First-principles data

crystal	symmetry	system	theory	remark	result	experiment
α-aluminum(III) oxide	-	-	HSE06@PBE	-	calculated smallest direct gap 7.931 eV	band gap 8.7 eV (α, single crystal)
Ca$_3$CdN$_2$I$_2$	Cmm2	-	HSE06@PBE	-	calculated energy band gap 1.61 eV	-
Na$_2$PtH$_6$(111) surface	Fm-3m	12.5 Å slab	DFT-PBEsol	-	calculated energy band gap 3.62 eV	-
Zn3Si2GeP6	P31m	-	DFT-r2SCAN	-	ΔE$_f$ -0.23 eV atom⁻¹	-
Ba$_2$CoCuO$_6$	P-3m1	-	SevenNet-0 (machine-learned potential)	-	Debye temperature (elastic) 262.2 K	-
GaTeCl	Pnnm	-	r2SCAN+D3(BJ)	-	calculated energy band gap 2.56 eV	-
YCl (yttrium monochloride)	R-3m	2D slab, 2-layer	vdW-DF-C09	-	average DOS within approximately ±0.2 eV of the Fermi level 1.602 states/eV per atom	-
Cd2PCl	-	(11-20) film, about 9 Å thick (on the ordered crystal's own axes), with As for the outermost P	DFT-PBE	-	calculated energy band gap 0.75 eV	-
spinel trisilicon tetranitride	-	V$_{Si}^{0}$ center (4-fold site), periodic cell with 28 atoms	PBE0	-	calculated occupied-unoccupied gap 2.696 eV	-
epsilon-indium(II) selenide	P-6m2	2D slab, 1 ML	HSE06@PBE	-	calculated smallest direct gap 2.376 eV	InSe (P-6m2): optical gap 1.9 eV (film, 2 layers, 300 K, photoluminescence)
AgCuAs2S2	Pmn21, orthorhombic	-	DFT-PBE	-	length of lattice vector a 3.890 Å; lattice constant b 11.88 Å; length of lattice vector c 5.697 Å	-
Co$_2$NiSi$_6$	Immm	Cu$_{Co}$ center, Cu doping level: 25%	DFT-PBE	-	length of lattice vector a 3.831 Å; lattice constant b 5.408 Å; length of lattice vector c 11.47 Å; mean distance between the dopant and its 8 nearest neighbours 2.398 Å; change in average atomic volume 2.208 %	-
Zn2SSe	P-4m2	neutral Cu interstitial, 32-atom cell, from the pure elements	DFT-PBEsol	-	ΔE$_f$ 2.76 eV	-
Hf$_3$ZrSe$_5$S$_3$	-	2D slab	rev-vdW-DF2	-	electron effective mass m* 0.32 m_0	-
MnP (manganese monophosphide)	Pnma	(001) surface, 11.6 Å slab	DFT-r2SCAN	-	magnetization M 0.95 μB per atom	-
GaTa$_4$Se$_8$	F-43m	V$_{Se}^{0}$ center (4-fold site), 26-atom host supercell, chemical potentials taken from the elemental phases	DFT-PBE	doubtful: it includes the strain energy of another functional's geometry	ΔE$_f$ 2.55 eV	-
Au (gold)	Im-3m	-	DFT-PBE	-	mean nearest-neighbour (NN) distance of gold for a coordination number of 8 2.860 Å	-
ordered Sr$_{0.5}$Ca$_{0.5}$Pb$_3$	P4/mmm	-	DFT-r2SCAN	-	volume per atom 30.7 A^3/atom	-
Y2InN3	Pmmm	-	DFT-PBEsol	-	theoretical density 6.713 g/cm^3; avg. NN distance r$_{NN}$ 2.387 Å; length of lattice vector a 3.399 Å; lattice constant b 4.814 Å; length of lattice vector c 10.12 Å; mean nearest-neighbour (NN) distance of yttrium for a coordination number of 6 2.398 Å	-
CaMgF$_4$(010) surface	Cmmm	3.6 Å slab	HSE06@PBE	-	electron affinity (EA) 2.58 eV	-
TlGaPAs(11-20) surface	R3m	8.3 Å slab	DFT-HSE06	-	calculated smallest direct gap 1.465 eV	-
HfTaSe$_2$Te$_2$	Pm	2D slab, 3-layer	PBE+D3(BJ)	-	calculated energy band gap 0.00 eV	-
vulcanite (cupric telluride)	-	V$_{Cu}^{0}$ center, supercell of 32 atoms, under copper-rich conditions	PBE+D3(BJ)	-	ΔE$_f$ 0.37 eV	-
CuAu-ordered InGaP2	P-4m2	-	PET-MAD-S 1.6+D3(BJ) (machine-learned potential)	-	Hill shear modulus 39.52 GPa; isotropic Young's modulus in the Voigt–Reuss–Hill (VRH) scheme 100.7 GPa; enthalpy of mixing ΔH$_{mix}$ from the F-43m end members InP and GaP 26.55 meV per atom; isotropic Poisson ratio (VRH) 0.274; polycrystalline P-wave velocity 5.287 km/s; isotropic aggregate V$_S$ 2.950 km/s	-